| compound | symmetry | system | method | remark | result | expt. |
|---|---|---|---|---|---|---|
| MnTi2HfO6 | R3, No. 146 | - | r²SCAN | - | largest spin moment on one atom 4.436 μB | - |
| ordered W0.5Mo0.5Al5 | P312, No. 149 | +2% equibiaxial strain in (0001), other strain components zero | GGA-PBEsol | - | mean distance to the nearest neighbour 2.757 Å; shortest distance from W to its first shell of neighbours 2.755 Å; longest distance from W to its first shell of neighbours 2.875 Å | - |
| FeBr2 | P42/mnm | - | GGA-PBE | not the ground state | volume 25.4 Å³/atom | FeBr2 (P-3m1): volume 25.63 Å³/atom (293 K, diffraction) |
| AgAuRe2O8 | I-4, No. 82 | - | GGA-PBE | - | calculated band gap 1.30 eV | - |
| TaNb3As2Bi2 | Cm, No. 8 | ε_biax = -1.5% in the (010) plane | PET-OMat-S (machine-learned potential) | - | volume 20.3 Å³/atom | - |
| ordered SnS0.25Se0.75 | Pm, No. 6 | - | vdW-DF-cx | - | volume 26.3 Å³/atom | - |
| SnMgO2 | - | nanosheet, +1.5% uniaxial strain along the shortest lattice vector | PBE+D3 | doubtful | electron affinity 0.82 eV | - |
| InB5N6 | R32, No. 155 | - | DFT-LDA | doubtful: it includes the strain energy of another functional's geometry | formation energy -1.15 eV/atom | - |